DFT results

compound  symmetry  system  method  remark  result  measured
SnMg$_{4}$Ca$_{4}$Ge$_{3}$  I4mm  -  r2SCAN+SOC  -  volume per atom 25 Å3/atom  -
VB2  R-3m  -  PET-OMat-S (machine-learned potential)  -  volume per atom 8 Å3/atom  VB2 (P6/mmm): volume 7.82 Å³/atom (diffraction)
SiGe  Imm2  -  DFT (PBEsol)  -  lowest Γ-point phonon frequency excluding acoustic modes (imaginary reported as negative) 98.34 cm⁻¹; average κ$_{L}$ at 300 K 48.93 W/(m·K); orientation-averaged phonon thermal conductivity at 300 K for isotopically pure material 55.41 W/(m·K)  -
Hf$_{2}$CdZnMg$_{2}$O$_{8}$  Imm2  -  DFT (PBEsol)  -  volume per atom 12 Å3/atom  -
Sc$_{3}$YO$_{8}$  Cm  (010) biaxial strain, ε = +1.6%  r2SCAN0  -  calculated direct band gap 6.492 eV  -
PtNb$_{2}$  P4/nmm  -  HSE06 hybrid DFT  without LO-TO splitting  highest optical phonon frequency at Γ 255 cm⁻¹  -
Pt$_{2}$B  Pnnm  -  DFT (PBEsol)  -  volume per atom 13 Å3/atom  -
In$_{2}$ScAlN$_{4}$  Cm  -  HSE06 hybrid DFT  -  calculated direct band gap 3.009 eV  -
PdV  P4/nmm  -  DFT-LDA  -  density of states within about 0.2 eV of the Fermi energy 0.980 states/eV per atom  -
Lu3Ag2Al  P-3m1  -  r2SCAN meta-GGA  -  basal-plane resistivity due to electron-phonon scattering at 300 K 32.06 uOhm cm; phonon-limited electrical resistivity ρ$_{c}$ at 300 K 44.18 uOhm cm; total EPC strength λ 0.464; electron mean free path at 300 K 4.383 nm  -
Ag3CuCl4  I-42m  -  mBEEF  -  volume per atom 26 Å3/atom  -
Al$_{3}$Au$_{4}$  I4/mmm  -  optB88-vdW  -  formation energy -0.4 eV atom⁻¹  -
Li$_{2}$KCs$_{3}$P$_{2}$  Pm  -  SOGGA11  -  harmonic mean of the directional hole effective masses 2.183 m_e  -
Hg$_{4}$Zn$_{2}$Se$_{5}$Te  P3m1  +3% biaxial (10$\bar{1}$0) strain at constant perpendicular cell length  r2SCAN meta-GGA  -  elastic strain energy 17.21 meV atom⁻¹; direction-averaged in-plane stress σ$_{ip}$ (positive for tension) 3.066 GPa  -
Cs3RbSe2  P-4m2  -  r2SCAN meta-GGA  -  m$_{e}$* 0.34 m_e  -
In$_{2}$Y$_{2}$Se$_{3}$S$_{3}$  Cm  -  r2SCAN+D3(BJ)  -  average nearest-neighbor distance for selenium atoms 2.638 Å; average nearest-neighbor distance for sulfur atoms 2.524 Å  -